Calculated properties

1. gallium monosulfide (GaS) (No. 166), -0.5% uniaxial deformation along [0001]: HSE06+D3(BJ) calculated minimum direct band gap 2.584 eV [expt.: GaS (3-layer polytype, R-3m): band gap 2.55 eV (film, room-temperature photoluminescence)]
2. V2Fe (P-3m1), at 2.5 GPa: PBEsol+SOC electronic density of states near the Fermi level (within about 0.2 eV) 0.613 states/eV per atom
3. AlPd$_{2}$ (No. 139), lattice fixed to that of AlAu$_{2}$: EAM (force field) (remark: without LO-TO splitting) highest Γ-point phonon frequency 225 cm⁻¹
4. CaPtNiSi$_{2}$ (No. 119): GGA-PBEsol mean atomic volume 16.0 Å^3/atom